Simulation summary

According to r2SCAN meta-GGA, InAlO3 (P63mc) has a V/N of 10.9 Å3/atom. At the r2SCAN+rVV10 level, Lu2BiInS6 (C2/m) shows a V/N of 25.2 Å3/atom. According to r2SCANh, MgUHf22O24N16 (P1) has a V/N of 13.9 Å3/atom. According to r2SCAN meta-GGA, Zr5CuZn3 (I4mm) has a V/N of 18.7 Å3/atom. At the r2SCAN+rVV10 level, BaHfSe3 (Pnma) shows a V/N of 27.6 Å3/atom. According to r2SCAN+U, K2CuV2O8 (P4bm) has a V/N of 15.9 Å3/atom. According to r2SCAN meta-GGA, Cu2PtRe3N6 (P-62m) has a V/N of 10.8 Å3/atom. At the r2SCAN meta-GGA level, BiAuO2 (P-1) shows a V/N of 19.0 Å3/atom. According to DFT (PBEsol), ruthenium monoboride (P-6m2) has a V/N of 9.9 Å3/atom. At the r2SCANh level, NaPb14GdTe24 (P1) shows a V/N of 34.8 Å3/atom. According to r2SCAN meta-GGA, Ba2PbSi2O6(SO4) (Pnma) has a V/N of 15.3 Å3/atom. In the lab, it shows a volume of 15.13 Å³/atom (296 K, diffraction). At the r2SCAN meta-GGA level, LuY4Co4Al3 (Cmcm) shows a V/N of 19.8 Å3/atom. According to SCAN, LiY2Ru (P4/mbm) has a V/N of 21.1 Å3/atom. According to r2SCAN meta-GGA, Ca2Nb3Ge4 (P21/c) has a V/N of 19.2 Å3/atom. At the r2SCAN meta-GGA level, Mg11CdSb6N18 (P1) shows a V/N of 13.7 Å3/atom. According to r2SCAN meta-GGA, TaWSi (P-62m) has a V/N of 15.3 Å3/atom. According to r2SCAN meta-GGA, Y4SiTe4 (I4/m) has a V/N of 31.8 Å3/atom. According to r2SCAN meta-GGA, TaTc24Sn4 (I-43m) (no spin) has a V/N of 15.2 Å3/atom. At the r2SCAN meta-GGA level, Zr10Ni4Pt6In6Sb3Te (P1) shows a V/N of 20.7 Å3/atom. According to r2SCAN+rVV10, Cs2Li6Sb2Te (R-3m) has a V/N of 28.4 Å3/atom. According to r2SCAN meta-GGA, Zr3Ir (P4/mmm) has a V/N of 20.3 Å3/atom. In the lab, Zr3Ir (I-42m) shows a volume of 20.59 Å³/atom (diffraction). According to r2SCAN meta-GGA, Fe6Sb3As (P63/m) has a V/N of 17.4 Å3/atom. According to r2SCAN meta-GGA, Cd2NbSbO7 (Ima2) has a V/N of 12.6 Å3/atom. At the r2SCAN meta-GGA level, Ba3Al12S20 (Pm) shows a V/N of 23.2 Å3/atom. According to r2SCAN+rVV10, KAgIn2S4 (Pma2) has a V/N of 28.0 Å3/atom. According to HSEsol, Ca3Hf2O7 (Cmc21) has a V/N of 13.0 Å3/atom. At the r2SCAN meta-GGA level, Zr35TaReAl17C18 (P3m1) shows a V/N of 17.2 Å3/atom. According to r2SCAN+rVV10, AgInSeS (C2) has a V/N of 25.7 Å3/atom. According to r2SCAN meta-GGA, ScHf4N5 (I4/m) has a V/N of 11.5 Å3/atom. According to r2SCAN meta-GGA, Fe2VSi (P42/mmc) has a V/N of 11.8 Å3/atom. In the lab, Fe2VSi (Fm-3m) shows a volume of 11.15 Å³/atom (diffraction). At the r2SCAN meta-GGA level, Ag11Mo(PO4)4 (I-4) shows a V/N of 13.7 Å3/atom. According to r2SCAN meta-GGA, H8Si12C4O23F2 (P1) has a V/N of 12.5 Å3/atom.